Relaxed structures from a DFT study of Mn on Ti's site in Pb2ZrTiO6 (R3m)

They can include metastable forms and reference structures, such as a clean host or a free molecule. Learned potentials proposed many of the starting structures, and made any amorphous part.

A periodic cell (MnO36Pb12Ti5Zr6, charge -2, atomic moments summing to 4.8 μB), relaxed in r2SCAN with forces of up to 0.13 eV/Å left:
60
Lattice="5.7339 -6.621 -4.7477 -2.867 8.2762 -4.7477 5.7339 6.621 4.7477" pbc="T T T"
O 4.26 2.475 -7.712
Pb 2.967 4.817 -7.196
Mn 2.796 1.636 -6.269
O 7.185 5.788 -5.357
O 5.69 -1.671 -5.322
O 4.461 0.826 -5.302
O 3.033 3.466 -5.29
O 1.421 5.798 -5.307
O 4.297 5.883 -5.276
Pb 5.464 3.155 -4.886
Zr 5.739 -0.037 -3.884
Zr 8.499 4.897 -3.932
Zr 2.822 4.975 -3.858
O 8.74 6.647 -2.986
O 7.223 9.084 -2.977
O 7.255 -0.89 -2.861
O 4.143 -0.83 -2.889
O 5.657 1.735 -2.887
O 1.335 4.048 -2.872
O 4.361 4.086 -2.867
O 2.904 6.741 -2.869
O 4.274 9.003 -2.885
O 1.543 9.064 -2.853
O 7.093 4.071 -2.787
Pb 8.602 1.666 -2.461
Pb -0.268 6.613 -2.498
Pb 2.933 1.642 -2.449
Pb 5.68 6.725 -2.421
Ti 2.89 -1.674 -1.514
Ti 8.582 -1.654 -1.516
Ti 0.002 3.307 -1.516
Ti 5.728 3.339 -1.542
Ti 2.807 8.252 -1.517
O 2.841 -0.01 -0.592
O 8.582 0.024 -0.616
O 7.101 2.433 -0.585
O 1.395 2.469 -0.584
O 4.25 2.453 -0.632
O 9.978 2.516 -0.624
O 4.274 7.39 -0.579
O 2.97 9.903 -0.585
O 4.333 12.341 -0.6
O 5.627 4.892 -0.512
O 7.058 7.265 -0.53
O 1.501 7.427 -0.499
Pb 2.89 5.008 -0.057
Pb 8.557 5.069 -0.057
Pb 0.038 0.012 -0.003
Pb 5.831 -0.029 -0.046
Pb 5.623 9.971 -0.048
Zr 2.932 1.66 0.84
Zr 8.589 1.7 0.828
Zr 5.715 6.637 0.879
O 4.379 10.735 1.829
O 2.794 3.384 1.889
O 8.581 3.427 1.855
O 4.171 5.688 1.85
O 7.17 5.673 1.904
O 5.626 8.379 1.875
Pb 5.792 3.419 2.276

A periodic cell (MnO78Pb26Ti12Zr13, charge -2, atomic moments summing to 4.8 μB), relaxed in r2SCAN:
130
Lattice="11.4679 -3.3105 4.7477 8.6009 1.6552 -9.4954 2.867 8.2762 9.4954" pbc="T T T"
Pb 8.609 1.663 -9.464
O 9.984 2.496 -7.7
Mn 8.552 1.65 -6.24
O 15.8 0.836 -5.362
O 7.061 0.655 -5.263
O 10.221 0.843 -5.28
O 8.741 3.474 -5.275
O 13 0.796 -5.233
Pb 11.239 3.175 -4.857
Zr 11.469 -0.025 -3.858
Zr 17.172 0.021 -3.886
Zr 8.594 4.98 -3.847
O 15.674 -0.884 -2.872
O 18.669 -0.874 -2.943
O 11.441 1.738 -2.852
O 5.703 1.756 -2.851
O 17.172 1.772 -2.873
O 7.075 4.08 -2.87
O 13.001 -0.909 -2.847
O 10.122 4.1 -2.849
O 12.827 4.059 -2.815
Pb 8.636 1.639 -2.421
Pb 14.331 1.671 -2.431
Pb 11.467 6.621 -2.439
Ti 14.322 -1.662 -1.492
Ti 5.746 3.32 -1.499
Ti 11.474 3.302 -1.522
Ti 17.212 3.303 -1.501
O 2.883 -0.004 -0.576
O 8.588 -0.006 -0.58
O 14.354 -0.001 -0.568
O 12.889 2.449 -0.561
O 4.299 2.506 -0.588
O 7.172 2.487 -0.575
O 10.016 2.46 -0.589
O 15.75 2.488 -0.58
O 11.453 4.939 -0.57
O 17.179 4.969 -0.572
O 10.023 7.431 -0.575
O 12.909 7.381 -0.604
O 18.609 2.5 -0.539
Pb 5.759 -0.026 -0.013
Pb 11.477 0.005 -0.025
Pb 17.187 -0.013 -0.009
Pb 8.582 4.954 -0.021
Pb 14.344 4.966 -0.036
Zr 2.909 1.682 0.859
Zr 8.609 1.654 0.872
Zr 14.334 1.657 0.874
Zr 11.451 6.573 0.857
Zr 17.182 6.62 0.89
O 7.094 0.771 1.846
O 11.598 8.314 1.804
O 11.475 -1.55 1.873
O 4.396 0.785 1.9
O 10.131 0.783 1.865
O 12.818 0.775 1.866
O 15.867 0.779 1.853
O 2.827 3.425 1.895
O 8.601 3.401 1.868
O 14.331 3.391 1.883
O 20.048 3.446 1.892
O 7.236 5.704 1.873
O 9.93 5.747 1.898
O 12.992 5.723 1.874
O 15.693 5.695 1.88
O 18.698 5.74 1.877
Pb 14.325 -1.66 2.312
Pb 8.583 -1.646 2.305
Pb 5.752 3.307 2.328
Pb 11.471 3.301 2.33
Pb 17.192 3.338 2.318
Pb 14.129 8.311 2.301
Pb 8.626 8.329 2.377
Ti 5.703 -0.015 3.256
Ti 11.467 0 3.251
Ti 8.585 4.962 3.263
Ti 14.327 4.967 3.253
Ti 20.062 4.972 3.251
O 10.029 -0.813 4.161
O 12.922 -0.806 4.152
O 5.777 1.657 4.169
O 11.48 1.663 4.174
O 17.214 1.664 4.17
O 7.158 4.098 4.169
O 10.033 4.126 4.173
O 12.897 4.112 4.169
O 15.763 4.121 4.18
O 18.622 4.14 4.18
O 4.314 4.156 4.164
O 8.518 6.561 4.226
O 14.345 6.592 4.197
O 20.034 6.637 4.15
Pb 8.557 1.679 4.711
Pb 14.324 1.69 4.723
Pb 5.737 6.586 4.715
Pb 17.199 6.631 4.723
Pb 11.415 6.703 4.731
Zr 5.675 3.273 5.622
Zr 11.454 3.316 5.634
Zr 17.204 3.315 5.632
Zr 8.581 8.276 5.659
O 7.237 2.442 6.617
O 15.681 2.435 6.608
O 9.919 2.464 6.627
O 13.003 2.48 6.621
O 5.725 5.046 6.602
O 11.457 5.062 6.631
O 17.187 5.052 6.641
O 4.36 7.38 6.636
O 7.031 7.365 6.63
O 12.785 7.405 6.632
O 10.085 7.361 6.658
Pb 11.511 -0.119 7.083
Pb 8.564 4.934 7.058
Pb 14.333 4.955 7.07
Ti 14.325 1.664 8.004
Ti 5.727 6.613 7.992
Ti 11.45 6.595 8
O 14.365 3.342 8.914
O 7.157 5.766 8.922
O 10.02 5.783 8.94
O 12.892 5.782 8.926
O 15.747 5.816 8.942
O 18.606 5.779 8.946
O 12.895 0.946 8.968
Pb 11.457 3.3 9.471
Zr 14.332 4.966 10.383
O 12.806 4.084 11.364
O 8.626 6.725 11.364

A periodic cell (MnO36Pb12Ti5Zr6, charge -2, atomic moments summing to 4.8 μB), relaxed in r2SCAN with forces of up to 0.13 eV/Å left:
60
Lattice="5.7339 -6.621 -4.7477 -2.867 8.2762 -4.7477 5.7339 6.621 4.7477" pbc="T T T"
Pb 2.853 1.661 -9.458
O 4.313 2.361 -7.692
Pb 2.782 4.861 -7.147
Mn 2.891 1.668 -6.222
O 2.864 3.5 -5.26
O 7.155 5.739 -5.329
O 1.427 5.853 -5.256
O 5.794 -1.688 -5.245
O 4.434 0.729 -5.243
O 4.305 5.887 -5.235
Pb 2.944 -1.567 -4.755
Pb 0.124 3.255 -4.753
Pb 5.681 3.279 -4.765
Pb 2.845 8.243 -4.752
Zr 8.63 4.912 -3.889
Zr 5.767 -0.003 -3.832
Zr 2.883 4.992 -3.821
O 7.084 4.065 -2.869
O 8.466 6.657 -2.936
O 1.52 9.072 -2.859
O 7.248 9.155 -2.938
O 4.238 -0.868 -2.83
O 7.341 -0.84 -2.845
O 5.722 1.756 -2.841
O 1.365 4.057 -2.839
O 4.385 4.079 -2.838
O 2.826 6.767 -2.837
O 4.245 9.038 -2.827
Pb 2.931 1.677 -2.42
Pb 8.674 1.675 -2.423
Pb 5.929 6.685 -2.423
Pb -0.04 6.762 -2.39
Ti 2.869 -1.647 -1.478
Ti 8.582 -1.649 -1.475
Ti 0.019 3.336 -1.472
Ti 5.763 3.341 -1.498
Ti 2.901 8.262 -1.481
O 2.922 0.03 -0.593
O 8.652 0.031 -0.565
O 1.449 2.468 -0.571
O 4.318 2.493 -0.574
O 7.178 2.494 -0.572
O 10.026 2.526 -0.558
O 2.862 9.936 -0.583
O 4.297 12.427 -0.558
O 5.746 4.961 -0.548
O 4.229 7.417 -0.474
O 1.45 7.453 -0.535
O 7.009 7.451 -0.504
Pb 2.889 5.027 -0.008
Zr 2.892 1.693 0.862
Zr 8.558 1.693 0.871
Zr 5.753 6.618 0.908
O 2.842 3.403 1.917
O 8.658 3.43 1.906
O 4.253 5.664 1.904
O 7.279 5.736 1.897
O 5.687 8.369 1.913
O 4.389 10.715 1.921
Pb 5.67 3.364 2.331

A periodic cell (MnO78Pb26Ti12Zr13, charge -2, atomic moments summing to 4.8 μB), relaxed in r2SCAN:
130
Lattice="11.4679 -3.3105 4.7477 8.6009 1.6552 -9.4954 2.867 8.2762 9.4954" pbc="T T T"
Pb 8.602 1.655 -9.466
O 10.042 2.382 -7.7
Mn 8.609 1.661 -6.24
O 10.151 0.707 -5.272
O 6.998 0.807 -5.274
O 12.94 0.82 -5.306
O 15.776 0.841 -5.349
O 8.599 3.483 -5.282
Pb 11.388 3.272 -4.774
Zr 11.483 -0.008 -3.854
Zr 17.17 0.027 -3.895
Zr 8.605 4.98 -3.854
O 18.718 -0.781 -2.96
O 13.031 -0.881 -2.866
O 11.468 1.754 -2.861
O 17.201 1.781 -2.873
O 7.083 4.086 -2.862
O 10.126 4.096 -2.861
O 12.809 4.069 -2.886
O 15.701 -0.884 -2.848
O 5.721 1.748 -2.85
Pb 8.612 1.652 -2.426
Pb 14.344 1.653 -2.425
Pb 11.477 6.638 -2.44
Ti 14.348 -1.664 -1.488
Ti 5.743 3.323 -1.506
Ti 11.484 3.302 -1.507
Ti 17.204 3.323 -1.503
O 2.916 0.012 -0.607
O 8.603 0.001 -0.581
O 14.333 0.011 -0.575
O 4.311 2.498 -0.586
O 7.186 2.481 -0.583
O 10.033 2.476 -0.588
O 12.909 2.476 -0.573
O 15.75 2.509 -0.586
O 18.626 2.553 -0.554
O 11.486 4.955 -0.594
O 17.177 4.99 -0.581
O 10.017 7.405 -0.6
O 12.898 7.434 -0.58
Pb 17.316 -0.089 -0.045
Pb 5.743 -0.006 -0.031
Pb 11.502 0.004 -0.029
Pb 8.592 4.959 -0.025
Pb 14.361 4.952 -0.025
Zr 14.371 1.642 0.874
Zr 2.897 1.688 0.857
Zr 8.611 1.652 0.872
Zr 11.478 6.578 0.859
Zr 17.19 6.63 0.884
O 11.366 8.318 1.801
O 11.476 -1.545 1.868
O 4.406 0.781 1.863
O 7.096 0.774 1.858
O 10.145 0.792 1.854
O 12.831 0.78 1.863
O 15.869 0.78 1.886
O 2.861 3.423 1.89
O 8.6 3.395 1.869
O 14.342 3.398 1.867
O 20.043 3.458 1.874
O 7.245 5.704 1.872
O 9.944 5.714 1.867
O 12.999 5.738 1.893
O 15.701 5.703 1.879
O 18.712 5.76 1.871
Pb 8.603 -1.657 2.303
Pb 14.35 -1.652 2.303
Pb 5.745 3.331 2.315
Pb 11.489 3.303 2.319
Pb 17.198 3.315 2.318
Pb 8.747 8.322 2.333
Pb 14.252 8.375 2.348
Ti 5.728 0.006 3.237
Ti 11.474 0.006 3.244
Ti 8.608 4.967 3.248
Ti 20.069 4.965 3.244
Ti 14.348 4.97 3.256
O 10.016 -0.789 4.139
O 12.92 -0.808 4.161
O 5.743 1.665 4.156
O 11.482 1.667 4.169
O 17.225 1.657 4.183
O 4.31 4.145 4.162
O 7.167 4.121 4.17
O 10.038 4.114 4.162
O 12.903 4.123 4.168
O 15.777 4.099 4.172
O 18.622 4.146 4.174
O 8.583 6.586 4.194
O 14.397 6.561 4.231
O 20.053 6.635 4.16
Pb 8.603 1.692 4.707
Pb 14.337 1.691 4.725
Pb 5.739 6.625 4.714
Pb 17.193 6.612 4.731
Pb 11.5 6.709 4.726
Zr 5.713 3.303 5.614
Zr 11.472 3.324 5.628
Zr 17.218 3.317 5.634
Zr 8.598 8.264 5.641
O 7.243 2.445 6.609
O 15.694 2.437 6.616
O 9.928 2.477 6.615
O 13.009 2.473 6.621
O 5.711 5.047 6.622
O 11.47 5.072 6.622
O 17.169 5.062 6.632
O 7.056 7.348 6.619
O 4.381 7.394 6.621
O 10.13 7.395 6.636
O 12.831 7.381 6.65
Pb 11.425 -0.102 7.091
Pb 8.589 4.958 7.058
Pb 14.355 4.968 7.066
Ti 14.324 1.663 8.001
Ti 5.736 6.623 7.993
Ti 11.469 6.608 7.999
O 14.357 3.336 8.919
O 7.163 5.783 8.924
O 10.022 5.791 8.919
O 12.888 5.78 8.939
O 15.737 5.816 8.926
O 12.916 0.908 8.972
O 18.556 5.758 8.989
Pb 11.46 3.31 9.466
Zr 14.337 4.97 10.376
O 12.814 4.096 11.37
O 8.619 6.73 11.357

A periodic cell (MnO36Pb12Ti5Zr6, atomic moments summing to 2.9 μB), relaxed in r2SCAN with forces of up to 0.22 eV/Å left:
60
Lattice="5.7339 -6.621 -4.7477 -2.867 8.2762 -4.7477 5.7339 6.621 4.7477" pbc="T T T"
O 4.17 2.485 -7.526
Pb 3.041 4.878 -7.162
Mn 2.872 1.677 -6.3
O 5.805 -1.613 -5.273
O 4.284 0.876 -5.283
O 2.899 3.275 -5.28
O 4.265 5.803 -5.276
O 1.35 5.778 -5.194
O 7.111 5.823 -5.192
Pb 0.054 3.35 -4.764
Pb 5.647 3.272 -4.767
Zr 5.649 -0.006 -3.835
Zr 2.88 5.02 -3.837
Zr 8.585 4.958 -3.83
O 4.153 -0.865 -2.786
O 7.218 -0.791 -2.825
O 5.798 1.755 -2.821
O 1.437 4.031 -2.805
O 4.384 4.049 -2.827
O 7.131 4.077 -2.754
O -1.278 4.19 -2.817
O 2.897 6.725 -2.796
O 8.658 6.761 -2.77
O 1.518 9.072 -2.781
O 4.246 9.052 -2.837
O 7.228 9.021 -2.707
Pb 2.748 1.834 -2.461
Pb 8.368 1.615 -2.429
Pb -0.073 6.615 -2.403
Pb 5.749 6.779 -2.396
Ti 2.915 -1.629 -1.462
Ti -0.059 3.311 -1.452
Ti 5.712 3.36 -1.45
Ti 8.64 -1.65 -1.439
Ti 2.84 8.31 -1.446
O 2.729 0.005 -0.461
O 8.504 0.009 -0.492
O 1.41 2.508 -0.493
O 4.274 2.511 -0.496
O 7.115 2.45 -0.476
O 10.04 2.527 -0.469
O 5.776 4.98 -0.499
O 7.257 7.427 -0.512
O 1.463 7.493 -0.465
O 4.332 7.487 -0.526
O 2.93 9.965 -0.495
O 4.221 12.52 -0.497
Pb 0.185 -0.058 -0.094
Pb 8.445 5.166 -0.069
Pb 5.869 0.052 -0.001
Pb 2.72 4.99 -0.016
Zr 2.929 1.666 0.901
Zr 8.675 1.701 0.918
Zr 5.653 6.656 0.927
O 2.718 3.426 1.933
O 7.178 5.737 1.914
O 5.762 8.399 1.945
O 8.458 3.385 2.012
O 4.187 5.748 1.962
Pb 5.935 3.362 2.319

A periodic cell (MnO36Pb12Ti5Zr6, charge +3), relaxed in HSE06 with forces of up to 0.13 eV/Å left:
60
Lattice="5.7339 -6.621 -4.7477 -2.867 8.2762 -4.7477 5.7339 6.621 4.7477" pbc="T T T"
O 4.132 2.438 -7.584
Mn 2.898 1.643 -6.261
O 4.18 0.948 -5.503
O 2.793 3.067 -5.48
O 5.669 -1.632 -5.35
O 4.308 5.636 -5.323
O 1.461 5.786 -5.344
O 7.142 5.762 -5.264
Pb -2.838 8.258 -4.759
Pb 5.785 3.357 -4.699
Zr 5.826 -0.036 -3.83
Zr 8.592 5.015 -3.84
Zr 2.876 5.053 -3.842
O 4.189 -0.84 -2.918
O 5.703 1.716 -2.865
O 7.097 4.036 -2.862
O 4.362 4.076 -2.886
O 1.301 4.2 -2.892
O 8.72 6.76 -2.885
O 4.222 9.103 -2.858
O 7.142 -1.01 -2.795
O 2.962 6.703 -2.817
O 7.266 8.939 -2.846
O 1.533 9.026 -2.841
Pb 5.879 -3.164 -2.496
Pb 0.097 6.45 -2.469
Pb 5.548 6.671 -2.453
Pb 2.893 1.567 -2.388
Pb 8.56 1.81 -2.399
Ti 2.899 -1.686 -1.468
Ti 0.009 3.27 -1.492
Ti 5.714 3.328 -1.467
Ti 8.63 -1.673 -1.43
Ti 2.837 8.3 -1.445
O 7.425 7.413 -0.802
O 2.83 -0.012 -0.575
O 1.438 2.531 -0.558
O 10.046 2.451 -0.578
O 5.671 4.985 -0.572
O 1.436 7.437 -0.552
O 4.388 7.522 -0.569
O 4.345 12.361 -0.567
O 8.526 -0.073 -0.501
O 4.292 2.467 -0.54
O 7.136 2.477 -0.548
O 2.864 9.921 -0.538
Pb 5.806 0.163 -0.044
Pb 2.876 4.757 -0.049
Pb 5.646 9.92 0.021
Pb 8.567 4.96 0.077
Zr 2.864 1.58 0.947
Zr 8.673 1.618 0.911
Zr 5.593 6.558 0.969
O 8.588 3.422 1.834
O 7.209 5.743 1.84
O 4.355 10.641 1.847
O 2.838 3.367 1.861
O 4.147 5.729 1.948
O 5.806 8.367 1.856
Pb 5.83 3.244 2.324

A periodic cell (MnO36Pb12Ti5Zr6, charge +3), relaxed in HSE06 with forces of up to 0.11 eV/Å left:
60
Lattice="5.7339 -6.621 -4.7477 -2.867 8.2762 -4.7477 5.7339 6.621 4.7477" pbc="T T T"
O 4.148 2.521 -7.643
O 3.024 0.099 -7.46
Mn 2.973 1.745 -6.404
O 4.465 1.206 -5.353
O 2.846 3.307 -5.385
O 5.528 -1.632 -5.337
O 1.782 0.815 -5.267
O 4.366 5.709 -5.29
O 1.446 5.894 -5.297
O 7.22 5.868 -5.293
Pb 2.932 8.219 -4.756
Pb 5.579 3.173 -4.613
Zr 5.789 -0.043 -3.856
Zr 2.783 4.898 -3.921
Zr 8.567 5.031 -3.829
O 7.011 4.039 -2.976
O 7.192 -0.985 -2.859
O 4.113 -0.783 -2.946
O 4.338 4.017 -2.902
O 1.252 4.177 -2.857
O 3.016 6.658 -2.9
O 1.495 8.952 -2.86
O 4.214 9.07 -2.881
O 5.764 1.708 -2.817
O 7.279 8.952 -2.808
Pb 5.431 6.55 -2.554
Pb 5.861 -3.36 -2.475
Pb 2.838 1.563 -2.457
Pb 8.591 1.779 -2.439
Pb 0.038 6.583 -2.439
Ti -0.001 3.29 -1.499
Ti 2.835 8.304 -1.461
Ti 2.867 -1.689 -1.433
Ti 8.61 -1.679 -1.445
Ti 5.727 3.301 -1.44
O 2.75 0.018 -0.615
O 10.093 2.374 -0.562
O 1.424 2.562 -0.552
O 5.714 4.996 -0.63
O 4.379 7.518 -0.586
O 2.842 9.917 -0.573
O 8.529 -0.035 -0.525
O 4.344 2.469 -0.523
O 7.242 2.631 -0.538
O 1.509 7.36 -0.541
O 4.339 12.374 -0.529
Pb 2.83 4.882 -0.006
Pb 5.596 9.897 -0.025
Pb 8.588 4.854 0.173
Zr 2.922 1.63 0.877
Zr 8.66 1.567 0.911
Zr 5.621 6.572 0.873
O 7.193 5.623 1.804
O 5.85 8.331 1.849
O 2.908 3.362 1.89
O 8.687 3.388 1.881
O 4.18 5.751 1.887
O 4.268 10.565 1.854
Pb 5.712 3.282 2.344
Pb 5.749 6.658 4.653

A periodic cell (MnO36Pb12Ti5Zr6, charge +1, net moment 2 μB), relaxed in HSE06 with forces of up to 0.18 eV/Å left:
60
Lattice="5.7339 -6.621 -4.7477 -2.867 8.2762 -4.7477 5.7339 6.621 4.7477" pbc="T T T"
O 4.193 2.434 -7.586
Pb 2.891 4.885 -7.149
Mn 2.866 1.654 -6.343
O 4.233 0.863 -5.354
O 5.705 -1.635 -5.334
O 2.863 3.259 -5.349
O 1.419 5.776 -5.328
O 4.323 5.763 -5.317
O 7.17 5.815 -5.316
Pb 2.882 -1.555 -4.709
Pb 0.057 3.298 -4.735
Pb 5.673 3.267 -4.72
Pb 2.883 8.282 -4.737
Zr 5.766 -0.022 -3.855
Zr 2.87 4.97 -3.865
Zr 8.603 4.966 -3.866
O 7.249 -0.875 -2.865
O 4.201 -0.844 -2.875
O 5.712 1.751 -2.882
O 1.341 4.087 -2.88
O 4.369 4.057 -2.878
O 7.075 4.077 -2.893
O 2.863 6.707 -2.877
O 8.587 6.739 -2.852
O 1.503 9.041 -2.875
O 4.216 9.067 -2.88
O 7.258 9.056 -2.837
Pb 2.894 1.658 -2.446
Pb 8.626 1.7 -2.409
Pb 0.006 6.662 -2.392
Pb 5.778 6.663 -2.398
Ti 2.876 -1.654 -1.472
Ti 8.608 -1.661 -1.466
Ti 0.011 3.314 -1.482
Ti 5.739 3.307 -1.481
Ti 2.872 8.287 -1.476
O 2.848 -0.005 -0.567
O 8.612 -0.01 -0.561
O 1.418 2.504 -0.559
O 4.311 2.497 -0.555
O 7.16 2.484 -0.58
O 10.049 2.478 -0.576
O 5.745 4.98 -0.597
O 1.426 7.463 -0.571
O 4.305 7.471 -0.576
O 7.224 7.475 -0.605
O 2.858 9.93 -0.58
O 4.301 12.426 -0.572
Pb 2.889 4.943 0.015
Zr 2.866 1.644 0.886
Zr 8.611 1.663 0.88
Zr 5.73 6.626 0.874
O 8.596 3.429 1.846
O 2.871 3.404 1.87
O 4.236 5.744 1.869
O 7.248 5.752 1.866
O 5.744 8.38 1.865
O 4.368 10.689 1.865
Pb 5.748 3.315 2.334
Pb 5.735 6.607 4.708

A periodic cell (MnO36Pb12Ti5Zr6, net moment 3 μB), relaxed in HSE06:
60
Lattice="5.7339 -6.621 -4.7477 -2.867 8.2762 -4.7477 5.7339 6.621 4.7477" pbc="T T T"
O 4.197 2.428 -7.579
Pb 2.888 4.902 -7.144
Mn 2.87 1.654 -6.34
O 2.862 3.257 -5.35
O 5.712 -1.65 -5.327
O 4.249 0.857 -5.347
O 1.424 5.786 -5.324
O 4.315 5.775 -5.32
O 7.173 5.828 -5.315
Pb 2.88 -1.563 -4.767
Pb 0.06 3.293 -4.758
Pb 5.676 3.274 -4.763
Pb 2.885 8.288 -4.735
Zr 5.743 -0.008 -3.863
Zr 2.869 4.969 -3.856
Zr 8.603 4.953 -3.86
O 7.245 -0.865 -2.872
O 4.195 -0.843 -2.876
O 5.713 1.751 -2.88
O 1.35 4.078 -2.875
O 4.362 4.058 -2.873
O 7.083 4.088 -2.871
O 2.868 6.708 -2.879
O 1.503 9.043 -2.878
O 4.22 9.059 -2.883
O 8.594 6.736 -2.84
O 7.26 9.041 -2.831
Pb 2.909 1.666 -2.443
Pb 8.626 1.686 -2.409
Pb -0.024 6.663 -2.4
Pb 5.791 6.661 -2.411
Ti 2.878 -1.657 -1.485
Ti 8.604 -1.654 -1.475
Ti 0.012 3.313 -1.484
Ti 5.743 3.315 -1.487
Ti 2.872 8.288 -1.48
O 2.843 -0.004 -0.567
O 8.611 -0.011 -0.564
O 1.414 2.49 -0.556
O 4.308 2.484 -0.557
O 7.16 2.475 -0.569
O 10.054 2.458 -0.568
O 5.732 4.967 -0.588
O 1.432 7.462 -0.574
O 4.297 7.469 -0.577
O 7.22 7.465 -0.595
O 2.861 9.938 -0.578
O 4.298 12.438 -0.564
Pb 2.884 4.967 0.011
Zr 2.868 1.651 0.878
Zr 8.614 1.676 0.889
Zr 5.746 6.631 0.87
O 2.863 3.405 1.87
O 8.601 3.406 1.884
O 4.233 5.747 1.863
O 7.236 5.735 1.868
O 5.737 8.371 1.871
O 4.361 10.694 1.882
Pb 5.759 3.347 2.338
Pb 5.737 6.609 4.709

A periodic cell (MnO36Pb12Ti5Zr6, charge -1, net moment 4 μB), relaxed in HSE06:
60
Lattice="5.7339 -6.621 -4.7477 -2.867 8.2762 -4.7477 5.7339 6.621 4.7477" pbc="T T T"
O 4.226 2.418 -7.604
Pb 2.888 4.921 -7.087
Mn 2.865 1.654 -6.316
O 7.163 5.772 -5.363
O 5.704 -1.655 -5.315
O 4.275 0.817 -5.323
O 2.878 3.491 -5.263
O 1.412 5.868 -5.288
O 4.325 5.866 -5.288
Pb 2.876 -1.549 -4.763
Pb 5.611 3.277 -4.755
Pb 0.104 3.305 -4.74
Zr 5.727 0.003 -3.868
Zr 8.598 4.858 -3.906
Zr 2.869 4.991 -3.828
O 8.6 6.628 -3.01
O 4.185 -0.838 -2.874
O 7.256 -0.828 -2.872
O 5.683 1.756 -2.888
O 7.073 4.048 -2.874
O 1.346 4.103 -2.85
O 2.865 6.774 -2.871
O 1.505 9.068 -2.893
O 4.242 9.063 -2.893
O 4.373 4.094 -2.842
O 7.252 9.028 -2.814
Pb 8.627 1.632 -2.394
Pb 2.895 1.689 -2.415
Pb -0.093 6.669 -2.402
Pb 5.838 6.666 -2.405
Ti 8.617 -1.66 -1.478
Ti 2.877 -1.65 -1.487
Ti 0.001 3.318 -1.472
Ti 5.753 3.319 -1.483
Ti 2.867 8.248 -1.498
O 2.804 0.012 -0.581
O 8.657 0.002 -0.573
O 1.428 2.512 -0.57
O 4.303 2.477 -0.572
O 7.161 2.454 -0.574
O 10.051 2.472 -0.571
O 5.74 4.939 -0.571
O 4.282 7.441 -0.571
O 7.166 7.396 -0.563
O 1.427 7.458 -0.573
O 2.877 9.916 -0.63
O 4.307 12.395 -0.608
Pb 5.76 0.027 0.013
Pb 2.865 4.986 0.016
Pb 2.899 14.806 -0.01
Zr 2.862 1.664 0.876
Zr 8.64 1.672 0.892
Zr 5.749 6.634 0.869
O 2.819 3.417 1.868
O 8.632 3.402 1.886
O 4.219 5.74 1.853
O 7.229 5.71 1.862
O 5.755 8.368 1.875
O 4.383 10.669 1.869
Pb 5.781 3.318 2.311

A periodic cell (MnO36Pb12Ti5Zr6, charge -2, net moment 5 μB), relaxed in HSE06 with forces of up to 0.11 eV/Å left:
60
Lattice="5.7339 -6.621 -4.7477 -2.867 8.2762 -4.7477 5.7339 6.621 4.7477" pbc="T T T"
Pb 2.883 1.651 -9.448
O 4.381 2.286 -7.711
Pb 2.914 4.904 -7.123
Mn 2.85 1.674 -6.238
O 7.122 5.696 -5.353
O 5.856 -1.728 -5.27
O 4.357 0.585 -5.271
O 3.05 3.512 -5.272
O 1.395 5.779 -5.284
O 4.286 5.951 -5.277
Pb 2.92 -1.529 -4.758
Pb 5.604 3.314 -4.756
Pb 2.93 8.26 -4.739
Zr 5.749 -0.002 -3.852
Zr 8.575 4.91 -3.898
Zr 2.849 4.98 -3.831
O 8.481 6.654 -2.973
O 7.292 9.206 -2.979
O 4.262 -0.955 -2.866
O 7.339 -0.808 -2.877
O 5.625 1.745 -2.891
O 1.39 3.991 -2.865
O 7.115 3.989 -2.863
O 4.425 4.167 -2.865
O 2.808 6.77 -2.871
O 4.321 8.97 -2.875
O 1.599 9.151 -2.892
Pb 2.903 1.644 -2.4
Pb 8.634 1.681 -2.416
Pb -0.18 6.695 -2.416
Pb 5.796 6.75 -2.398
Ti 2.89 -1.671 -1.482
Ti 8.603 -1.635 -1.484
Ti 0.017 3.325 -1.468
Ti 5.749 3.354 -1.497
Ti 2.839 8.231 -1.487
O 2.966 0.008 -0.624
O 8.684 0.023 -0.601
O 1.393 2.39 -0.594
O 7.108 2.42 -0.588
O 4.261 2.536 -0.617
O 9.973 2.585 -0.607
O 1.405 7.503 -0.572
O 2.967 9.924 -0.605
O 4.283 12.462 -0.584
O 5.757 4.927 -0.544
O 4.176 7.36 -0.527
O 6.934 7.474 -0.528
Pb 2.87 4.99 0.01
Pb 5.743 9.886 0.023
Zr 2.922 1.668 0.849
Zr 8.597 1.72 0.853
Zr 5.735 6.612 0.9
O 2.735 3.379 1.883
O 8.517 3.431 1.888
O 4.244 5.615 1.871
O 7.29 5.816 1.877
O 5.579 8.368 1.876
O 4.421 10.791 1.871
Pb 5.755 3.321 2.342
